DFT results

| crystal | symmetry | theory | remark | result | measured |
|---|---|---|---|---|---|
| Sc4Pd15In | P4/mmm | DFT-r2SCAN | - | DOS at EF 0.62 per eV per atom | - |
| Ni2Be4Si | P63mc | DFT-r2SCAN | - | Ni 3d partial density of states at the Fermi level per eV per Ni atom 0.14; Si 3p partial density of states at the Fermi level per eV per Si atom 0.052 | - |
| U2SiO8·2H2O | Fddd | r2SCAN shifted to the HSE06 gap | - | index of refraction along a at a wavelength of 589 nm 1.87; RI at 589 nm (along b) 1.80; refractive index nc at 589 nm 1.71 | - |
| La2PtSi3 | Fmmm | DFT-r2SCAN | metallic, and in good metals electrons carry most of the heat | bulk-to-shear modulus ratio 1.55; P-wave velocity VP 5.19 km s⁻¹; sound velocity vT (shear mode) 3.05 km s⁻¹; Debye-averaged speed of sound 3.38 km s⁻¹; Debye temperature 359 K; minimum lattice thermal conductivity 0.80 W/m-K | LaPt0.5Si1.5 (alloy, hexagonal AlB2-type, P6/mmm): Debye temperature 353 K (calorimetric, specific heat) |
| K2TeCl5 | Cmcm | r2SCAN+rVV10 | - | calculated fundamental gap including spin–orbit effects 0.00 eV | - |
| K2AgCaBr5 | Cmc21 | r2SCAN+rVV10 | - | average Bader volume per K atom 21.6 Å³; average Bader volume per Ag atom 23.3 Å³; average Bader volume per Ca atom 13.9 Å³; average Bader volume per Br atom 38.9 Å³ | - |
| CuRuF7 | Imma | r2SCAN shifted to the HSE06 gap | - | index of refraction along a at a wavelength of 589 nm 1.77; RI at 589 nm (along b) 1.84; refractive index nc at 589 nm 1.78 | - |
| Nb3Au | Pm-3n | DFT-r2SCAN | - | saturation magnetisation μ_0M_s 0.11 T; DOS spin polarization at EF 14 % | - |
| La6GeSe5 | C2/m | r2SCAN+rVV10 | - | La 5d orbital occupancy per atom 2.1; La 4f orbital occupancy per atom 0.2; centre of gravity of the occupied La 4f states with respect to the Fermi energy -2.27 eV; Ge 4s orbital occupancy per atom 1.3; centre of gravity of the occupied Ge 4s states with respect to the Fermi energy -7.92 eV; Ge 4p orbital occupancy per atom 3.0 | - |
| In4AlS6 | Cc | DFT-HSE06 | - | calculated energy band gap 0.0 eV | - |
| C12H32S2Si4 | P-1 | r2SCAN+rVV10 | - | energy separation between the two highest valence bands 0.57 eV | - |
| Mg3RhZn8 | R3m | DFT-r2SCAN | - | absorptive part of the interband relative permittivity at 3 eV 17; absorptive part of the interband relative permittivity at 5 eV 4.9 | - |
| sodium plumbate | C2/m | DFT-r2SCAN | - | effective electron mass in the a direction 0.33 m_e; electron effective mass along the b axis 0.33 m_e; effective electron mass along c* 0.38 m_e | - |
| Zr5ZnAs3 | P63/mcm | DFT-r2SCAN | - | mean atomic volume 18 A^3/atom | - |
| Tb5Zr3Ni16As12 | P-62m | DFT-r2SCAN | - | formation energy -0.9 eV atom⁻¹ | - |
| LaAuOSe | Cmme | DFT-r2SCAN | - | energy separation between the two highest valence bands 0.72 eV | - |
| C12H12N4 | P21/c | r2SCAN+rVV10 | - | first-order pressure coefficient of the electronic gap -26.1 meV/GPa; calculated ∂Eg/∂(ln V) 0.35 eV; calculated change in the smallest direct energy gap per unit volumetric strain 0.26 eV; bulk modulus 13.5 GPa | - |
| Ba3CuAu | C2/m | r2SCAN+rVV10 | - | electric field gradient (EFG) Vzz at copper nuclei -4.50 ×10²¹ V/m²; Cu quadrupolar asymmetry parameter ηQ 0.74; Cu quadrupolar coupling constant CQ (absolute value) 23.9 MHz; highest ν_NQR(Cu) 13.0 MHz | - |
| YFe4In | F-43m | DFT-r2SCAN | - | real permittivity ε′ at 633 nm 2.7; imaginary part of the relative permittivity at 633 nm 23 | - |
| Ga6Al5 | C2/m | DFT-r2SCAN | - | distance between the nearest gallium and aluminum atoms 2.69 Å | - |
| CaMo2O4 | Cmcm | r2SCAN+U | - | total magnetic moment per atom 0.0 μ_B/atom | - |
| MnVO3 | Cmcm | r2SCAN+U | - | me*[001] 1.3 m_e; effective electron mass in the a direction 3.4 m_e; electron effective mass along the b axis 5.1 m_e | - |
| Ti3V2W(PO4)6 | R3 | r2SCAN+U | - | energy above the convex hull 27 meV per atom; D_calc 3.70 g/cm3 | - |
| LiCmTi2O6 | Pmc21 | DFT-r2SCAN | - | calculated min. direct gap 2.65 eV | - |